Computed values

* Ge4S5Te3 (space group Pm): optB88-vdW N(E) within ~0.4 eV of E_F 0.347 states/eV per atom
* tin titanium zirconium oxide Sn2TiZrO6 (space group P4/mmm): SevenNet-l3i5 (machine-learned potential) heat of formation -2.21 eV atom⁻¹
* Ge2Si3 (space group C2/m), -1% biaxial strain parallel to (001): DFT-r2SCAN harmonic mean of the directional hole effective masses 0.178 m_e, ΔE vs. the undeformed cell 2.706 meV atom⁻¹, mean in-plane normal stress in the tension-positive convention -1.962 GPa
* WSTe (space group R3m): PBE+D3(BJ) volumetric mass density 9.244 g/cc, mean nearest-neighbor separation 2.523 Å, lattice parameter along the a axis 3.327 Å, unit-cell edge length c 19.31 Å, average distance from the W site to its 6 nearest neighbors 2.571 Å
* FeB-type TiSi (space group Pnma), at 5 GPa: SevenNet-0 (machine-learned potential) mean atomic volume 14.4 Å³ per atom
* NiVTe4 (space group P21/m), -1.2% uniaxial strain along [010]: MACE-MPA-0 (machine-learned potential) mean atomic volume 25.8 Å³ per atom
* m-zirconia, -3% biaxial strain parallel to (001): DFT-PBE mean atomic volume 11.7 Å³ per atom [experiment: unstrained ZrO2 (P21/c): volume 11.70 Å³/atom (diffraction)]
* AuAg2Ga2 intermetallic (space group Aea2): DFT-PBEsol (remark: doubtful) N(E) within ~0.2 eV of E_F 0.355 states/eV per atom